Simulation summary

Formula & Space group & Case & Method & Result & lab value \\
\hline
CdMg3TeS3 & R3m, #160 & - & HSE06 & calculated min. direct gap 2.571 eV & - \\
HfBaP2O8 & P-3m1, #164 & - & rSCAN & calculated min. direct gap 4.984 eV & - \\
rubidium lithium tin chloride RbLiSnCl6 & P312, #149 & +0.8% biaxial strain in the (0001) plane & HSE06 & calculated min. direct gap 4.505 eV; E_strain 0.327 meV/atom; half-trace of the in-plane stress tensor (compression negative) 0.212 GPa & - \\
lead magnesium selenide PbMg4Se5 & Imm2, #44 & on the lattice of PbCd4Se5 & HSE06 & calculated min. direct gap 2.625 eV & - \\
Rb2TeO4 & I4/mmm, #139 & - & RS-DDH & calculated min. direct gap 4.808 eV & - \\
magnesium zinc oxide Mg3ZnO4 & Pm-3m, #221 & -4.5% uniaxial strain along [111], other dimensions held & GW (G0W0 from r2SCAN) & calculated min. direct gap 6.235 eV & - \\
chalcopyrite CuBSe2 & - & - & PBE0 & calculated min. direct gap 3.074 eV & - \\
ScSH & P-6m2, #187 & - & HSE06 & calculated min. direct gap 1.715 eV & - \\
α-SnS & - & +1.2% biaxial strain in the (010) plane & HSE06 & calculated min. direct gap 1.794 eV & unstrained SnS (orthorhombic, Pnma): smallest direct gap = 1.3 eV \\
AgIn5Se8 & P-42m & - & M05-2X & calculated min. direct gap 3.700 eV & band gap = 1.1 eV (polycrystal, UV-vis absorption edge) \\
zinc tin phosphide ZnSnP2 & P-4m2, #115 & +1.6% biaxial strain in the (001) plane & CAM-B3LYP & calculated min. direct gap 3.586 eV & ZnSnP2 (chalcopyrite, I-42d): band gap = 1.45 eV (300 K, direct, undoped) \\
SrAg2Se2 & I4/mmm & on the lattice of SrAg2Te2 & PBE0 & calculated min. direct gap 1.602 eV & - \\
α-Ga2O3 & - & - & RS-DDH & calculated min. direct gap 5.599 eV & smallest direct gap = 5.3 eV (α (corundum)) \\
Zr2Hf2S3Se5 & P3m1, #156 & - & HISS & calculated min. direct gap 2.131 eV & - \\
tetragonal InAgSe2 & - & +0.5% biaxial strain in the (110) plane & LAK & calculated min. direct gap 0.767 eV & unstrained InAgSe2 (I-42d): band gap = 1.18 eV \\
potassium zinc antimonide K4ZnSb2 & R-3m, #166 & +1% biaxial strain in the (10-10) plane & DD-RSH-CAM & calculated min. direct gap 1.957 eV & - \\
BaAu2O4 & I41/a & -1.2% uniaxial strain along [001] & r2SCAN+D3(BJ)-ATM & calculated min. direct gap 1.976 eV & - \\
scandium zinc tin oxide Sc2ZnSnO6 & R3, #146 & +1% uniaxial strain along [0001] & LDA & calculated min. direct gap 2.988 eV & - \\
magnesium zinc selenide MgZnSe2 & R-3m, #166 & +2% biaxial strain in the (0001) plane & r2SCANh & calculated min. direct gap 1.605 eV & - \\
GaHg2AgSe3S & Cm, #8 & - & r2SCAN & calculated min. direct gap 0.191 eV & - \\
monoclinic SrC2 & - & - & HISS & calculated min. direct gap 4.430 eV & - \\
AlGaCdSSe3 & P1, #1 & +2% biaxial strain in the (001) plane, other dimensions held & PBEsol & calculated min. direct gap 1.827 eV & - \\
LaPbO2F & P21/m, #11 & - & r2SCANh & calculated min. direct gap 3.837 eV & - \\
magnesium zinc oxide MgZnO2 & P4/mmm, #123 & - & GW (G0W0 from r2SCAN) & calculated min. direct gap 5.041 eV & MgZnO2 (alloy, P63mc): band gap = 4.5 eV (film) \\